## AlSc2GaB2N6 (Cm), +1% uniaxial deformation along [100]
PET-MAD-S 1.6 (machine-learned potential) results
volume per atom: 10.3 Å3/atom

## Sn2Ge2SSe3 (Pm), under +5.4% shear between [010] and [001]
rev-vdW-DF2 results
direction-averaged hole mass mh (harmonic mean): 0.369 m_0
energy difference ΔE with respect to the unstrained lattice: 2.765 meV per atom
shear stress σs: 0.666 GPa

## PtPdGeSi (Pm), at 7.5 GPa
GGA-PBE results
longest Pt bond length in the first coordination shell: 3.048 Å
ΔV/V0: -4.548 %

## TaNb (Cmmm), +1.5% shear strain between [010] and [001]
SevenNet-l3i5 (machine-learned potential) results
lowest optical phonon frequency at Γ (imaginary shown as negative): 99.56 1/cm

## ZnCd2CuO4 (P3m1)
SevenNet-l3i5 (machine-learned potential) results
isotropic shear modulus μ (Hill approximation): 19.52 GPa
isotropic Young's modulus in the Voigt–Reuss–Hill (VRH) scheme: 55.26 GPa
elastic constant C11: 135.1 GPa
elastic constant C12: 95.18 GPa
elastic constant C13: 88.81 GPa
elastic constant C33: 170.7 GPa

## PtHfS4 (P2/m)
PET-MAD-S 1.6+D3(BJ) (machine-learned potential) results
volume per atom: 20.5 Å3/atom

## zinc-blende BeS (F-43m), -1% uniaxial strain along [001]
PET-OMAD-S (machine-learned potential) results
energy difference ΔE with respect to the unstrained lattice: 0.502 meV per atom
uniaxial normal stress (compression negative): -1.125 GPa

## Rb2O6IBr (R3m), +1.5% biaxial strain parallel to (10-10), zero out-of-plane strain
HSE06@PBE results
theoretical band gap: 4.73 eV

## AlHf3C2 MAX phase (P6_3/mmc)
r²SCAN results
DOS near EF (about ±0.4 eV): 0.224 states/eV per atom

## ferberite (ferrous tungstate) (P2/c), ↑↓↑↓ spin stacking of (001) planes
GGA-PBE results
largest local magnetic moment (spin contribution): 3.523 μ_B
total energy with respect to the ferromagnetically initialised solution: 62.16 meV per Fe atom
measured: FeWO4 (P2/c): ordered moment 4.75 μB (for Fe, at 30 K, by neutron diffraction, on a powder)

## L12 InPt3
r²SCAN results
bulk modulus K: 219 GPa

## PdMn3 (P-6m2)
PET-OMat-S (machine-learned potential) results
lowest optical phonon frequency at Γ (imaginary shown as negative): 94.92 1/cm

## NbOCl3 (niobium oxide trichloride) (P-42_1m), +3.6% uniaxial deformation along [100]
rev-vdW-DF2 results
remark: doubtful: the result may have an error that comes from the set-up or the analysis
electron effective mass m*: 4.49 m_0

## Pd2Pt5Gd3As4 (C2/m)
PBE+U results
net magnetization: 0.00 Bohr magnetons per atom

## bcc elemental iron
SCAN results
net magnetization: 2.54 Bohr magnetons per atom
measured: saturation moment per atom 2.22 μB (bulk)

## Ga4Te2SeS, nanosheet, uniaxially strained by +2% along a shortest lattice vector
GGA-PBEsol results
remark: doubtful
electron affinity: 4.22 eV